At the DFT-PBEsol level, Bi2CuAgLi4 [R3m] (remark: doubtful: it includes the strain energy of another functional's geometry) shows a formation energy of -0.3 eV per atom.
According to DFT-PBEsol, Ni6ZrSi6 [P6/mmm] has a formation energy of -0.7 eV per atom.
According to DFT-PBE, MoWO6 [P4/n] has a formation energy of -2.1 eV per atom.
At the DFT (LDA) level, InAgHf2 [P4mm] shows a formation energy of -0.2 eV per atom.
At the PBE+U level, Co4CrSiO8 [C2] shows a formation energy of -1.8 eV per atom.
At the DFT (LDA) level, CuNiCo [P3m1] (remark: doubtful: it includes the strain energy of another functional's geometry) shows a formation energy of 0.1 eV per atom.
At the DFT-PBEsol level, TaNbSrKO6 [F-43m] shows a formation energy of -2.9 eV per atom.
According to revPBE, RuCo3Si8 [Pmmm] (remark: doubtful: it includes the strain energy of another functional's geometry) has a formation energy of -0.3 eV per atom.
At the DFT-PBEsol level, Sc2PbS4 [Pnma] (remark: doubtful: it includes the strain energy of another functional's geometry) shows a formation energy of -1.6 eV per atom.
According to optB88-vdW, Sc6InN7 [R-3m] (remark: doubtful: it includes the strain energy of another functional's geometry) has a formation energy of -2.1 eV per atom.
According to PET-MAD-S 1.6 (machine-learned potential), PtPdSi2 [Cc] has a formation energy of -0.6 eV per atom.
At the DFT-PBE level, Zr3CoAl2B [Fd-3m] shows a formation energy of -0.6 eV per atom.
At the DFT-PBEsol level, HfSi2O6 [C222] shows a formation energy of -3.0 eV per atom.
According to MACE-MPA-0 (machine-learned potential), AlSc4N5 [I4/m] has a formation energy of -1.7 eV per atom.
According to DFT-PBE, Zr5Hf2N7 [C2/m] (C2/m order with 48% unlike pairs) has a formation energy of -2.0 eV per atom.
At the SCAN level, alpha-quartz SiO2 [P3_221] (remark: doubtful: it includes the strain energy of another functional's geometry) shows a formation energy of -3.1 eV per atom. As measured, SiO2 (P3221) has a formation enthalpy of -910.6 kJ/mol (298.15 K, CODATA key value).
At the PET-OMat-S (machine-learned potential) level, TaTiSi [P3212] shows a formation energy of -0.4 eV per atom.
At the PET-OMat-S (machine-learned potential) level, Ge2SbGaTe5 [P3m1] (remark: doubtful: it includes the strain energy of another functional's geometry) shows a formation energy of -0.1 eV per atom.
According to SevenNet-l3i5+D3(BJ) (machine-learned potential), SnSiO4 [R-3m] has a formation energy of -1.8 eV per atom.
According to vdW-DF2, PbMgSe2 [P3m1] has a formation energy of -1.0 eV per atom.
According to DFT-r2SCAN, PbCsI2Br [Pmmm] (started as P21/m) (remark: doubtful: it includes the strain energy of another functional's geometry) has a formation energy of -1.4 eV per atom.
At the PBEsol+D3(BJ) level, Zn6Cd2S7Se [Cm] shows a formation energy of -0.7 eV per atom.
According to DFT-PBE, Fe2Zr2AsI [R3m] has a formation energy of -0.3 eV per atom.
According to DFT-r2SCAN, SbAlO3 [P4mm] (remark: doubtful: it includes the strain energy of another functional's geometry) has a formation energy of -2.2 eV per atom.
According to DFT-r2SCAN, NbPBr [P-6m2] (remark: doubtful: it includes the strain energy of another functional's geometry) has a formation energy of -0.4 eV per atom.
According to LAK, Co2RuSi6 [P-3m1] (remark: doubtful: it includes the strain energy of another functional's geometry) has a formation energy of -0.2 eV per atom.
According to RPBE, Ni8CoFe2Mn [C2/m] (remark: doubtful: it includes the strain energy of another functional's geometry) has a formation energy of -0.1 eV per atom.
According to SevenNet-0 (machine-learned potential), Na3RbF4 [Pm-3m] has a formation energy of -2.6 eV per atom.
At the WC level, AlIn5N6 [P31m] shows a formation energy of -0.4 eV per atom.
According to DFT-PBE, SnBaO3 [Imma] has a formation energy of -2.2 eV per atom.
At the DFT-PBEsol level, NiCo2ZrGe4 [Pm] shows a formation energy of -0.3 eV per atom.
According to DFT-PBEsol, Pb2Si2CGe3 [Amm2] has a formation energy of 0.4 eV per atom.